Calculated properties

According to MACE-MPA-0 (machine-learned potential), ordered Ba0.5Sr0.5RuO3 (P4/mmm, no. 123) (remark: without LO-TO splitting) has an ω_max(Γ) of 594 cm^-1.
According to PET-OMat-S (machine-learned potential), rock-salt InN (Fm-3m) (on the lattice of HfN) (remark: without LO-TO splitting) has an ω_max(Γ) of 353 cm^-1. Experimentally, InN (F-43m) has a highest zone-centre phonon of 457 cm⁻¹ (film, Raman scattering).
According to MACE-MPA-0 (machine-learned potential), ordered Ta0.5Nb0.5C (Pmm2, no. 25) (remark: without LO-TO splitting) has an ω_max(Γ) of 505 cm^-1.
At the PET-MAD-S 1.6 (machine-learned potential) level, TiW2ZrSi4 (Pmm2) (remark: doubtful: it relaxed to a cell whose proportions differ from the given one's by over 8%; without LO-TO splitting) shows an ω_max(Γ) of 445 cm^-1.